DFT results

[DFT (r2SCAN)] HfRu3N4 [Pm-3m]: theoretical E_gap = 0.00 eV
[PBEsol+DMFT] TiS [P63/mmc]: theoretical E_gap = 0.00 eV
[HSE12+SOC] MoSi2C3 [P63mc, No. 186]: theoretical E_gap = 0.00 eV
[hybrid DFT (HSE06)] BaAl2Se4 [Cccm, No. 66], on the lattice of BaAl2S4: theoretical E_gap = 3.83 eV
[B1WC] SrThBr6 [R-3, No. 148]: theoretical E_gap = 5.44 eV
[DD-PBE0] NaAlBiH [P63mc]: theoretical E_gap = 1.43 eV
[hybrid DFT (HSE06)] K3Ag2AuCl6 [C2/m]: theoretical E_gap = 4.92 eV
[PBE0] SrRu2O6 [P-31m, No. 162], -4.5% biaxial strain in the (0001) plane, other dimensions held (remark: doubtful): theoretical E_gap = 0.86 eV [expt.: unstrained SrRu2O6 (P-31m): band gap 0.4 eV (single crystal, 10 K, Ru L3 RIXS)]
[DFT (PBEsol)] Cd4Zn4S7Se [P3m1, No. 156]: theoretical E_gap = 0.69 eV
[hybrid DFT (HSE06)] MgCdSeTe [R3m, No. 160]: theoretical E_gap = 1.81 eV
[hybrid DFT (HSE06)] Sc4PSe3 [Pm-3m, No. 221], +2% biaxial strain in the (111) plane, other dimensions held: theoretical E_gap = 0.00 eV
[HISS] CsScS2 [R3m]: theoretical E_gap = 3.21 eV
[DFT (PBEsol)] KIF2 [P63/mmc, No. 194], +3% biaxial strain in the (10-10) plane, other dimensions held: theoretical E_gap = 1.59 eV
[DFT (r2SCAN)] Cd2SnSiP4 [I-4, No. 82], +2.4% biaxial strain in the (110) plane: theoretical E_gap = 1.28 eV
[HISS] NbPt2 [Immm, No. 71], +3% uniaxial strain along [010]: theoretical E_gap = 0.00 eV
[hybrid DFT (HSE06)] Cs2Li3At5 [C2/m, No. 12], +3.6% biaxial strain in the (100) plane, other dimensions held: theoretical E_gap = 3.68 eV
[hybrid DFT (HSE06)] Na2La4Ta2S11O [P1, No. 1], at 4.5 GPa: theoretical E_gap = 2.10 eV
[CAM-B3LYP] In5Al2Sb7 [R3m, No. 160]: theoretical E_gap = 2.82 eV
[r2SCAN+rVV10] Sc3BiSeTe5 [Cm, No. 8], +2% biaxial strain in the (100) plane, other dimensions held: theoretical E_gap = 0.98 eV
[DFT (PBEsol)] Mg2Zn2S3Se [P3m1], -1% uniaxial strain along [11-20]: theoretical E_gap = 1.78 eV
[r2SCAN+SOC] Zn5S2Se3 [R-3m, No. 166]: theoretical E_gap = 0.00 eV [expt.: ZnS0.4Se0.6 (alloy, F-43m): band gap 2.83 eV (film, optical transmittance)]
[hybrid DFT (HSE06)] LaZnAl [P4/nmm, No. 129]: theoretical E_gap = 0.00 eV
[r2SCAN0] Al3AsSb2 [P3m1], at 0.5 GPa: theoretical E_gap = 1.92 eV
[RS-DDH] cubic ZnO2: theoretical E_gap = 5.46 eV [expt.: ZnO2 (Pa-3): band gap 4.6 eV (nanostructure, optical absorption)]
[DFT (LDA)] ScAlN2 [P4/mmm], +0.8% biaxial strain in the (001) plane: theoretical E_gap = 0.63 eV
[M11] AlAs [P42/mnm, No. 136], -3.6% uniaxial strain along [110]: theoretical E_gap = 5.93 eV [expt.: unstrained AlAs (phase not stated): band gap 2.22 eV (77 K, indirect)]
[DFT (r2SCAN)] CsK2InCl6 [R3, No. 146], +2% biaxial strain in the (0001) plane, other dimensions held: theoretical E_gap = 4.33 eV
[evGW0@r2SCAN] calcite CaCO3: theoretical E_gap = 8.42 eV
[hybrid DFT (HSE06)] Mg4Bi2O [I4/mmm, No. 139]: theoretical E_gap = 0.27 eV
[DFT (r2SCAN)] Y4NS3 [Cmmm]: theoretical E_gap = 0.00 eV
[hybrid DFT (HSE06)] CsRbH2Po2 [Amm2]: theoretical E_gap = 0.00 eV
[hybrid DFT (HSE06)] Ti4InAl [P-6m2, No. 187]: theoretical E_gap = 0.00 eV